* trigonal HfZrN2 (space group P3m1), on the lattice of ZrTiN2: DFT-PBEsol density of states within about 0.4 eV of the Fermi energy 0.264 states/eV per atom
* cubic MgCoMn2 (space group F-43m): SOGGA (remark: not the ground state) cell volume per atom 12.9 Å³/atom
* AgPtAu6 (space group I4/mmm): MACE-MPA-0 (machine-learned potential) formation energy 0.00 eV atom⁻¹
* rhombohedral Ag2KPCl6 (space group R3), +3% biaxial strain in the (0001) plane, other dimensions held: hybrid DFT (HSE06) computed direct band gap 3.891 eV, strain energy per atom 1.263 meV atom⁻¹, mean in-plane stress (negative in compression) 0.312 GPa
* orthorhombic LiGe2As3 (space group Imm2): mBEEF (remark: doubtful: so small a gap may close between the k-points) computed VBM–CBM gap 0.02 eV
* monoclinic NbTiSi4 (space group C2/m), +3% biaxial strain in the (001) plane: DFT-PBEsol computed VBM–CBM gap 0.00 eV
* monoclinic SiSe2 (space group P21/c): MACE-MPA-0 (machine-learned potential) cell volume per atom 28.8 Å³/atom [experimental value: SiSe2 (Ibam): volume = 28.25 Å³/atom (diffraction)]
* orthorhombic AgCNO (space group Pnnm): DFT (r2SCAN) photon energy at which the absorption coefficient reaches 10 μm⁻¹ 4.629 eV, power reflection coefficient at 589 nm 9.637 %, n at 589 nm 1.900, extinction coefficient k at 589 nm 0.000, n at 193 nm 2.359, extinction coefficient k at 193 nm 0.664
* VPt3Se4Te4 (space group P3m1), spins ferromagnetic: v2-sregTM total magnetic moment per atom 0.13 Bohr magnetons per atom
* NaFeF6 (space group R-3): DFT-PBEsol (remark: doubtful: the cell is unstable against strain in DFT) elastic stiffness coefficient c11 16.94 GPa, elastic stiffness coefficient c12 21.21 GPa, elastic stiffness coefficient c13 15.55 GPa, elastic stiffness coefficient c33 45.93 GPa, elastic stiffness coefficient c44 11.04 GPa
* SnGeTe4, sheet: DFT (r2SCAN) WF 5.27 eV
* triclinic C9Fe3O9Te2 (space group P-1): B1WC computed direct band gap 2.863 eV
* monoclinic MnCl2 (space group P21), on the lattice of CrCl2: PBEsol+DMFT computed VBM–CBM gap 4.99 eV
* cinnabar CdTe, +2.4% shear strain between [11-20] and [0001]: DFT (r2SCAN) median photon energy of the optical transitions 3.678 eV, strain energy per atom 1.091 meV atom⁻¹, shear stress 0.470 GPa
* trigonal CdBa2S3 (space group P-3m1): hybrid DFT (HSE06) (remark: doubtful) hole eff. mass (directional harmonic avg.) 0.743 m_0
* rhombohedral MgBaC2N4 (space group R-3m): PET-OMat-S (machine-learned potential) elastic stiffness coefficient c11 43.62 GPa, elastic stiffness coefficient c12 46.76 GPa, elastic stiffness coefficient c13 45.45 GPa, elastic stiffness coefficient c33 198.9 GPa, elastic stiffness coefficient c44 8.26 GPa